PBE+D4 gives AgGaSeTe (P4/mmm, No. 123) a V/N of 22.2 Å³/atom. GGA-PBE gives InGa₂Sb₂As (I4̄m2, No. 119) a V/N of 29.9 Å³/atom. DFT-LDA predicts that ordered SnS₀.₅Se₀.₅ (Pmc2₁, No. 26) has a V/N of 24.1 Å³/atom. GGA-PBE predicts that ScInGaN₃ (P3̄m1, No. 164) has a V/N of 11.4 Å³/atom. MACE-MPA-0+D3(BJ) (machine-learned potential) gives TiGeO₄ (P6₃mc, No. 186) a V/N of 22.9 Å³/atom. r²SCAN predicts that SbFeO3 (R3m) (-0.75% uniaxial strain along [0001]) has a V/N of 13.0 Å³/atom. MACE-MPA-0 (machine-learned potential) gives In₅GaN₆ (Pmm2, No. 25) (under biaxial strain of +4.5% in the (001) plane) a V/N of 15.7 Å³/atom. r²SCAN gives HfReSi (P6̄2m, No. 189) a V/N of 15.7 Å³/atom. GGA-PBE predicts that PtRu₃GeSi₃ (Pm, No. 6) has a V/N of 14.3 Å³/atom. PET-OMAD-S (machine-learned potential) predicts that ZrMoC₂ (R3̄m, No. 166) has a V/N of 11.3 Å³/atom. GGA-PBE gives SnGe3HfSiN8 (Pm) (+0.75% uniaxial strain along [100]) a V/N of 13.8 Å³/atom. GGA-PBE predicts that NbAl₅ (P6₃22, No. 182) has a V/N of 16.4 Å³/atom. In experiments on AgCl (Fm-3m), the volume is 21.33 Å³/atom (diffraction). GFN1-xTB (tight binding) predicts that AgCl (F-43m) has a V/N of 27.7 Å³/atom. PBE+D3(BJ) predicts that Bi₅SbTe₆ (P3m1, No. 156) (under biaxial strain of -1.5% in the (0001) plane) has a V/N of 32.8 Å³/atom. PBE+D3(BJ) gives SnSTe (P3m1) (at 6 GPa) a V/N of 23.3 Å³/atom. PET-OMat-S (machine-learned potential) gives RuPdGe (P4/nmm, No. 129) (under biaxial strain of +1.5% in the (001) plane) a V/N of 15.7 Å³/atom. PET-OMAD-S (machine-learned potential) gives ZrTi2N3 (P2/m) (+2.4% uniaxial strain along [010]) a V/N of 10.3 Å³/atom. GGA-PBEsol predicts that ordered In₀.₂₅Ga₀.₇₅P (Cm, No. 8) (under biaxial strain of +1.2% in the (100) plane) has a V/N of 21.7 Å³/atom. PET-OMat-S (machine-learned potential) predicts that Ti₃VO₈ (P4̄m2, No. 115) (at 5 gigapascals) has a V/N of 11.3 Å³/atom. MACE-MPA-0 (machine-learned potential) predicts that InGaN2 (P-6m2) has a V/N of 13.6 Å³/atom. optB88-vdW predicts that SnTiO2Se (Pmm2) (at 5 GPa) (remark: doubtful: it relaxed to a cell whose proportions differ from the given one's by over 8%) has a V/N of 16.5 Å³/atom. r²SCAN predicts that CsNS (Amm2, No. 38) has a V/N of 26.1 Å³/atom. PBE+U gives MgHgCrF₆ (P4₂nm, No. 102) a V/N of 13.9 Å³/atom. In the lab, unstrained NaInBr4 (P212121) shows a volume of 32.80 Å³/atom (diffraction). PBE+D3(BJ) gives NaInBr₄ (P3m1, No. 156) (-0.5% [112̄0] uniaxial strain) a V/N of 27.5 Å³/atom.